DFT results

Task: estimate the DFT-PBE result for the point defect S_N in zinc blende GaN (1 in 16).
Answer: unit cell dimension a 4.621 Å, doped-site bond distance d_avg, averaged over the 4 nearest neighbours 2.315 Å and relative change in volume per atom 4.818 %

Q: What does DFT-PBE give for Sn2ZrTiS8 (space group P2/m) (remark: doubtful: it includes the strain energy of another functional's geometry)?
A: The ΔE_f is -0.8 eV per atom.

Task: estimate the DFT (LDA) result for TiNbCN (space group P3m1).
Answer: unit cell dimension a 2.988 Å and unit cell dimension c 5.187 Å

Task: estimate the RPBE result for Sb substituting for Ge (4-fold site) in MgAu2TiGe2 (space group R3m) (25% Sb) (remark: doubtful).
Answer: net spin magnetic moment per cell 0.001 μ_B and maximum local spin moment 0.001 μ_B

Q: What does PET-OMat-S (machine-learned potential) give for TaNb2CN2 (space group Imm2)?
A: The Hill shear modulus is 147.3 GPa, the E_Hill is 378.0 GPa, the ν (Hill average) is 0.283, the polycrystalline longitudinal sound velocity is 6.961 km s⁻¹, the transverse wave speed c_T in a polycrystalline solid is 3.826 km s⁻¹ and the θ_D from the mean sound velocity is 567.7 K.

Task: estimate the HSE06@PBE result for a (110) slab of zinc blende GaP (5.8 Å film).
Answer: electron affinity (EA) 4.8 eV
Experiment gives it an electron affinity of 3.74 eV ((110) face, photoemission ionisation energy less the band gap).

Q: What does DFT-r2SCAN give for a (100) slab of CoPd (space group Pmmn) (7.9 Å film)?
A: The net magnetization is 1.2 μB/atom.

Q: What does DFT-HSE06 give for a (0001) slab of phenacite-type Ge3N4 (6.2 Å film)?
A: The computed minimum direct energy gap is 2.349 eV.

Q: What does DFT-PBEsol give for a (010) slab of CuAl3 (space group R-3m) (4.2 Å film) (remark: doubtful)?
A: The DOS within ~0.2 eV of E_F is 0.361 states/eV per atom.

Q: What does rVV10 give for an atomically thin sheet of MoWTe4 (space group C2/m) (1 layer)?
A: The ΔE_f is 0.0 eV per atom.

Task: estimate the DFT-PBEsol result for the neutral point defect V_Se in B1 PbSe (32-atom cell).
Answer: computed energy separation between the highest filled and lowest empty states 0.000 eV

Q: What does r2SCAN+D3(BJ)-ATM give for the point defect Ba_Na (site 1 of 2) in Na3PaF8 (space group I4/mmm) (1 in 6)?
A: The net spin magnetic moment per cell is 1 μ_B and the maximum local spin moment is 0.456 μ_B.

Q: What does DFT-PBE give for a (11-20) slab of InGaZnO4 (space group R3m) (5.0 Å film)?
A: The computed band-gap energy is 1.1 eV.
When bulk InGaZnO4 (R-3m) is measured, the band gap is 3.27 eV (powder, optical gap).

Q: What does PW91 give for NiCuAl (space group I4mm)?
A: The DOS within ~0.4 eV of E_F is 0.431 states/eV per atom.

Q: What does DFT-r2SCAN give for Cs3P2Cl9 (space group P-3m1)?
A: The unit cell dimension a is 7.405 Å and the unit cell dimension c is 8.881 Å.

Task: estimate the DFT-PBEsol result for a (100) slab of LaNi2Ge2 (space group I4/mmm) (4.2 Å film).
Answer: WF 3.9 eV

Q: What does DFT (LDA) give for Zn2SeTe (space group P3m1)?
A: The directionally averaged hole effective mass (harmonic mean) is 0.200 m_e, the Hill shear modulus is 27.54 GPa, the E_Hill is 71.86 GPa, the second-order elastic constant C11 is 100.2 GPa and the second-order elastic constant C12 is 45.49 GPa.

Task: estimate the DFT-r2SCAN result for a (10-10) slab of breithauptite (NiSb) (space group P63/mmc) (6.8 Å film) (remark: doubtful: it includes the strain energy of another functional's geometry).
Answer: γ_surf 1.0 J m⁻²

Q: What does DFT-PBE give for BaSrCuO2Br (space group R3m)?
A: The computed largest spacing between adjacent energy levels near the Fermi level is 2.443 eV and the computed energy separation between the highest filled and lowest empty states is 2.443 eV.

Q: What does DFT (LDA) give for CoAg (space group P4/mmm)?
A: The computed band-gap energy is 0.0 eV.

Q: What does DFT-PBE give for In5GaP6 (space group P31m)?
A: The directionally averaged hole effective mass (harmonic mean) is 0.145 m_e, the Hill shear modulus is 33.30 GPa, the E_Hill is 84.66 GPa, the largest normal-mode wavenumber at the simulation cell's Brillouin-zone center is 331.1 cm^-1, the energy relative to the composition-weighted average of GaP and InP in their P63mc forms is 7.126 meV/atom and the ν (Hill average) is 0.271.

Q: What does LAK give for the (11-20) surface of LaBiS3 (space group P3m1) (9.2 Å film)?
A: The electron affinity (EA) is 3.0 eV.

Task: estimate the DFT-PBEsol result for the point defect In_Pt (site 3 of 3) in Pt4SSe7 (space group Pm) (1 in 8) (remark: doubtful: it includes the strain energy of another functional's geometry).
Answer: substitution energy E_sub 0.0 eV

Task: estimate the DFT-PBE result for K3P (space group P63/mmc).
Answer: computed minimum direct energy gap 0.295 eV